Simulation summary

Task: estimate the HSE result for the Mg-Hf-Pt-Zn compound MgHfPtZn (P4₂/mmc, no. 131).
Answer: enthalpy of formation -0.66 eV/atom

Q: What does rVV10 give for SnHfS₂Se₂ (C2/m, no. 12) (remark: without LO-TO splitting)?
A: The top zone-centre optical mode is 283 cm-1.

Task: estimate the rev-vdW-DF2 result for MnGeO2 (Cmc21) (+2% biaxial strain in the (010) plane).
Answer: total magnetic moment per atom 0.00 μB/atom

Q: What does HSE06+BSE give for AgCaAsS₄ (I4̄, no. 82)?
A: The binding energy of the first direct exciton is 0.698 eV.

Q: What does M06-SX give for C2H2BClF3N (P-1) (at 1 GPa)?
A: The calculated E_gap is 6.78 eV.

Q: What does N12 give for CuNi₂VS₄ (copper nickel vanadium sulfide) (P4̄2m, no. 111)?
A: The total magnetic moment per atom is 0.20 μB/atom.

Q: What does PET-OMAD-S (machine-learned potential) give for the Nb-Pt-Pd compound Nb₂PtPd₃ (Pmm2, no. 25) (remark: without LO-TO splitting)?
A: The top zone-centre optical mode is 211 cm-1.

Task: estimate the MACE-MPA-0 (machine-learned potential) result for γ-Ni₂SiO₄ (at 20 GPa).
Answer: volume 9.1 Å³/atom
Experiment gives Ni2SiO4 (Fd-3m) at ambient pressure a volume of 9.30 Å³/atom (293 K, diffraction).